Computed values

When AgGaSe2 (I-42d) is measured, a = 5.985, c = 10.9 Å (chalcopyrite, 298 K). According to DFT-r2SCAN, chalcopyrite silver gallium diselenide has a length of lattice vector a of 6.013 Å and a c lattice constant of 11.008 Å.

In experiments on CdGa2S4 (I-4), a = 5.577, c = 10.08 Å (thiogallate). At the B3LYP level, defect chalcopyrite cadmium gallium sulfide (space group I-4) shows a length of lattice vector a of 5.706 Å and a c lattice constant of 10.450 Å.

Experiment gives CaZrO3 (Pnma) a = 5.759, b = 8.007, c = 5.583 Å (diffraction, on the paper's own axes). According to revTPSS, orthorhombic calcium zirconium trioxide has a length of lattice vector a of 5.785 Å, a unit-cell parameter b of 8.027 Å and a c lattice constant of 5.590 Å.

When ZnF2 (P42/mnm) is measured, a = 4.703, c = 3.134 Å (296 K). At the PBE+D3 level, rutile ZnF2 (space group P42/mnm) shows a length of lattice vector a of 4.759 Å and a c lattice constant of 3.170 Å.

As measured, PbBr2 (Pnma) has a = 8.059, b = 4.732, c = 9.54 Å (diffraction, on the paper's own axes). According to revPBE+D3, cotunnite-type lead dibromide has a length of lattice vector a of 7.959 Å, a unit-cell parameter b of 4.756 Å and a c lattice constant of 9.563 Å.

Experiment gives ScN (Fm-3m) a = 4.44 Å (diffraction). At the RPBE level, rock-salt scandium(III) nitride (space group Fm-3m) shows a length of lattice vector a of 4.545 Å.

In the lab, Mg3Cd (P63/mmc) shows a = 6.31, c = 5.08 Å (D0_19). At the r2SCANh level, Mg3Cd (space group P63/mmc) shows a length of lattice vector a of 6.308 Å and a c lattice constant of 4.973 Å.

At the BEEF-vdW level, monoclinic GdNO5H2 (space group P21) shows a length of lattice vector a of 6.522 Å, a unit-cell parameter b of 3.788 Å, a c lattice constant of 8.039 Å and an angle between the a and c axes of 95.75 deg.

In experiments on Al3Li (Pm-3m), a = 4.01 Å (δ' (L12)). According to B3LYP, L12 Al3Li has a length of lattice vector a of 4.053 Å.

In experiments on Ga2Se3 (Cc), a = 6.66 Å (diffraction structure determination, on the paper's own axes). At the HSE06+D3 level, beta-gallium sesquiselenide shows a length of lattice vector a of 6.605 Å, a unit-cell parameter b of 11.527 Å, a c lattice constant of 6.593 Å and an angle between the a and c axes of 108.85 deg.

In the lab, Cs2AgSbCl6 (Fm-3m) shows a = 10.664 Å (single crystal, 213 K, single-crystal X-ray diffraction). According to r2SCAN+D4, cubic caesium silver antimony chloride has a length of lattice vector a of 10.665 Å.

In experiments on Os2Si3 (Pbcn), a = 11.094, b = 8.927, c = 5.551 Å (diffraction, on the paper's own axes). At the RPBE level, orthorhombic osmium sesquisilicide (space group Pbcn) shows a length of lattice vector a of 11.281 Å, a unit-cell parameter b of 9.056 Å and a c lattice constant of 5.644 Å.

Measurements on Ru2MnGe (Fm-3m) find a = 5.985 Å (powder). According to BEEF-vdW, cubic ruthenium manganese germanide Ru2MnGe (space group Fm-3m) has a length of lattice vector a of 6.023 Å.

According to PBE0, α-dibismuth trimolybdenum dodecaoxide has a length of lattice vector a of 7.728 Å, a unit-cell parameter b of 11.589 Å, a c lattice constant of 12.059 Å and an angle between the a and c axes of 113.94 deg.

Experiment gives PdSc (Pm-3m) a = 3.283 Å (experimental lattice constant quoted from earlier work). At the AM05 level, B2 PdSc shows a length of lattice vector a of 3.267 Å.

In experiments on LiGaSe2 (Pna21), a = 6.832, b = 8.237, c = 6.535 Å (diffraction, on the paper's own axes). At the r2SCAN+D4 level, beta-NaFeO2-type lithium selenogallate shows a length of lattice vector a of 6.846 Å, a unit-cell parameter b of 8.227 Å and a c lattice constant of 6.557 Å.

At the DFT-r2SCAN level, KBaB5O9 (space group P21/c) shows a length of lattice vector a of 6.690 Å, a unit-cell parameter b of 14.509 Å, a c lattice constant of 8.482 Å and an angle between the a and c axes of 104.49 deg.

Measurements on BaO (Fm-3m) find a = 5.539 Å (298 K, stoichiometric, X-ray back-reflection camera). According to optB88-vdW, rock-salt baria (space group Fm-3m) has a length of lattice vector a of 5.541 Å.

In the lab, MgB2 (P6/mmm) shows a = 3.083, c = 3.521 Å (AlB2 type). At the DFT-r2SCAN level, AlB2-type magnesium diboride shows a length of lattice vector a of 3.068 Å and a c lattice constant of 3.514 Å.

As measured, SnCl2 (Pnma) has a = 7.793, b = 4.43, c = 9.207 Å (diffraction, on the paper's own axes). At the BEEF-vdW level, cotunnite-type tin dichloride (space group Pnma) shows a length of lattice vector a of 8.381 Å, a unit-cell parameter b of 4.362 Å and a c lattice constant of 10.191 Å.

Experiment gives CuHf2 (I4/mmm) a = 3.164, c = 11.153 Å (C11b). At the vdW-DF3-opt2 level, MoSi2-type CuHf2 shows a length of lattice vector a of 3.153 Å and a c lattice constant of 11.049 Å.

According to HSEsol, Pr3Ga3Ge2O10S3 (space group P-62c) has a length of lattice vector a of 10.008 Å and a c lattice constant of 7.354 Å.

Experimentally, Th2Se5 (Pbcn) has a = 7.922, b = 10.716, c = 7.938 Å (diffraction, on the paper's own axes). According to RPBE, Th2Se5 (space group Pbcn) has a length of lattice vector a of 8.081 Å, a unit-cell parameter b of 10.852 Å and a c lattice constant of 8.089 Å.

Experiment gives BaGa4Se7 (Pc) a = 7.625, b = 6.511, c = 14.702 Å (X-ray diffraction, on the paper's own axes). At the AM05 level, monoclinic BGSe (space group Pc) shows a length of lattice vector a of 7.652 Å, a unit-cell parameter b of 6.573 Å, a c lattice constant of 14.826 Å and an angle between the a and c axes of 120.92 deg.

When CoPdO2 (R-3m) is measured, a = 2.83, c = 17.73 Å (3R delafossite, 300 K). At the DFT (LDA) level, palladium cobalt oxide delafossite shows a length of lattice vector a of 2.784 Å and a c lattice constant of 17.456 Å.

Measurements on ZnS2 (Pa-3) find a = 5.954 Å. According to DFT-r2SCAN, ZnS2 (space group Pa-3) has a length of lattice vector a of 5.949 Å.

In experiments on Mg3(PO4)2 (P21/c), a = 5.075, b = 8.236, c = 8.831 Å (powder XRD, on the paper's own axes). At the PBE0 level, farringtonite (tribasic magnesium phosphate) shows a length of lattice vector a of 5.078 Å, a unit-cell parameter b of 8.243 Å, a c lattice constant of 8.859 Å and an angle between the a and c axes of 120.49 deg.

As measured, ZnSb2O6 (P42/mnm) has a = 4.66, c = 9.24 Å (tetragonal). At the r2SCAN+rVV10 level, ZnSb2O6 (space group P42/mnm) shows a length of lattice vector a of 4.666 Å and a c lattice constant of 9.285 Å.

Experimentally, Ag2KPS4 (I-42m) has a = 6.598, c = 8.155 Å (single crystal, 293 K, single-crystal X-ray diffraction). According to B3LYP, tetragonal Ag2KPS4 (space group I-42m) has a length of lattice vector a of 6.679 Å and a c lattice constant of 8.862 Å.

When TiCoSb (F-43m) is measured, a = 5.883 Å (C1b half-Heusler, X-ray powder diffraction). At the HSEsol level, half-Heusler titanium cobalt antimonide (space group F-43m) shows a length of lattice vector a of 5.768 Å.

Experiment gives Na3Sb (P63/mmc) a = 5.36, c = 9.5 Å (α, hexagonal). According to vdW-DF2, hexagonal trisodium antimonide (space group P63/mmc) has a length of lattice vector a of 5.409 Å and a c lattice constant of 9.611 Å.

According to PBE0, monoclinic KAsSe2 (space group Cc) has a length of lattice vector a of 7.871 Å, a unit-cell parameter b of 11.170 Å, a c lattice constant of 12.725 Å and an angle between the a and c axes of 106.82 deg.